DFT results

trigonal AgAlS2 [P3m1, No. 156], -0.8% biaxial strain in the (11-20) plane by GLLB-SC → theoretical min. direct gap 3.330 eV [measured: unstrained AgAlS2 (chalcopyrite, I-42d): band gap 3.13 eV]
monoclinic RbAgZnS2 [C2/c, No. 15], on the lattice of RbNaZnS2 by BEEF-vdW → theoretical min. direct gap 1.107 eV [measured: unstrained RbAgZnS2 (alloy, I4/mmm): band gap 2.05 eV (UV-vis diffuse reflectance)]
Ca3N2 [P-3m1], -1.2% biaxial strain in the (10-10) plane by TPSSh → theoretical min. direct gap 2.588 eV, energy relative to the unstrained structure 0.778 meV atom⁻¹, mean biaxial stress (tension positive) -0.499 GPa [measured: unstrained Ca3N2 (α, anti-bixbyite, Ia-3): band gap 1.55 eV]
α-MgCl2 [R-3m], +1.8% shear strain between [1-100] and [11-20] by rVV10 → theoretical min. direct gap 5.149 eV [measured: unstrained MgCl2 (R-3m): band gap 9.2 eV]
trigonal NaInZrF6 [P312, No. 149], on the lattice of NaInTiF6 by HSE06 → theoretical min. direct gap 5.491 eV
orthorhombic In2Al2NP3 [Pmm2, No. 25] by HISS → theoretical min. direct gap 1.281 eV
tetragonal LiCd2GaS4 [I-42m, No. 121], -3% biaxial strain in the (001) plane by LDA → theoretical min. direct gap 1.840 eV
cubic Cs2SrCdCl6 [Fm-3m, No. 225], +1.6% biaxial strain in the (110) plane, other dimensions held by HSE06 → theoretical min. direct gap 5.379 eV, energy relative to the unstrained structure 3.072 meV atom⁻¹, mean biaxial stress (tension positive) 0.893 GPa
trigonal SnGe2STe2 [P3m1, No. 156], at 2 GPa by HSE06 → theoretical min. direct gap 0.705 eV
monoclinic LuSbO4 [P2/c, No. 13], on the lattice of LuBiO4 by HSE06 → theoretical min. direct gap 3.780 eV
rhombohedral Na2PbGeCl6 [R3, No. 146] by GW (G0W0@HSE06) → theoretical min. direct gap 6.077 eV
triclinic Sr2Sc2Si2PN5 [P1, No. 1] by HLE17 → theoretical min. direct gap 2.760 eV
orthorhombic BaScLiSSe2 [Cmcm, No. 63], +2% biaxial strain in the (100) plane by HISS → theoretical min. direct gap 2.825 eV, energy relative to the unstrained structure 6.344 meV atom⁻¹, mean biaxial stress (tension positive) 2.119 GPa
MgZnO2 [P3m1], +1.5% uniaxial strain along [0001] by HSE06 → theoretical min. direct gap 3.477 eV [measured: MgZnO2 (alloy, P63mc): band gap 4.5 eV (film)]
zircon (ZrSiO4) by HSE06 → theoretical min. direct gap 6.769 eV
chalcopyrite BeSiN2, +1.5% biaxial strain in the (100) plane by HSE06 → theoretical min. direct gap 4.894 eV
cubic Ba2LuAsO6 [Fm-3m, No. 225] by vdW-DF2 → theoretical min. direct gap 2.011 eV
rhombohedral HgIn4Sb4S [R3m, No. 160], -1% uniaxial strain along [1-100] by HSE12 → theoretical min. direct gap 0.333 eV, energy relative to the unstrained structure 0.732 meV atom⁻¹, uniaxial tensile stress (negative in compression) -0.693 GPa
Au2S [P21/m] by r2SCAN-L → theoretical min. direct gap 0.450 eV
monoclinic InAl2GaAs2Sb2 [Pm, No. 6], -1.5% biaxial strain in the (010) plane by HSE06 → theoretical min. direct gap 0.782 eV, energy relative to the unstrained structure 4.895 meV atom⁻¹, mean biaxial stress (tension positive) -1.927 GPa
NaScBi2O6 [R3], -3% biaxial strain in the (0001) plane by r2SCAN → theoretical min. direct gap 1.387 eV
wurtzite BeO, -2.25% uniaxial strain along [0001], other dimensions held by PBEsol → theoretical min. direct gap 7.611 eV [measured: unstrained BeO (wurtzite, P63mc): band gap 10.63 eV (77 K, direct)]
tetragonal ZnAl2SiN4 [I-42m, No. 121] by HSE06 → theoretical min. direct gap 4.758 eV
thortveitite-type Sc2Si2O7, +1.5% biaxial strain in the (100) plane by HSE06 → theoretical min. direct gap 6.386 eV, energy relative to the unstrained structure 4.366 meV atom⁻¹, mean biaxial stress (tension positive) 4.044 GPa
tetragonal AlGa2PSb2 [I-4m2, No. 119] by r2SCAN → theoretical min. direct gap 0.949 eV
rutile SnO2 [P42/mnm, No. 136], +3.6% uniaxial strain along [001] by HSE06 → theoretical min. direct gap 2.529 eV [measured: unstrained SnO2 (P42/mnm): band gap 3.6 eV (bulk)]
trigonal ordered Zn0.5Hg0.5Se [P3m1, No. 156], on the lattice of CdHgSe2 by HSE06 → theoretical min. direct gap 0.429 eV
rhombohedral HgSc4As4Se [R3m, No. 160], -3% uniaxial strain along [11-20] by revPBE0+SOC → theoretical min. direct gap 2.681 eV
triclinic K2TlBiI4Br2 [P1, No. 1] by HSE06 → theoretical min. direct gap 2.705 eV
rhombohedral MgLa2GeO6 [R-3, No. 148] by HSE06 → theoretical min. direct gap 6.304 eV
paratellurite (TeO2), -3% biaxial strain in the (110) plane by HISS → theoretical min. direct gap 4.747 eV [measured: unstrained TeO2 (alpha-TeO2 (paratellurite), P41212): smallest direct gap 3.79 eV (powder, diffuse reflectance spectroscopy)]
trigonal Sn4Zn2S3Se3 [P3m1, No. 156] by HSE06 → theoretical min. direct gap 1.174 eV, directional harmonic mean hole mass ⟨1/mh*⟩⁻¹ 0.384 m₀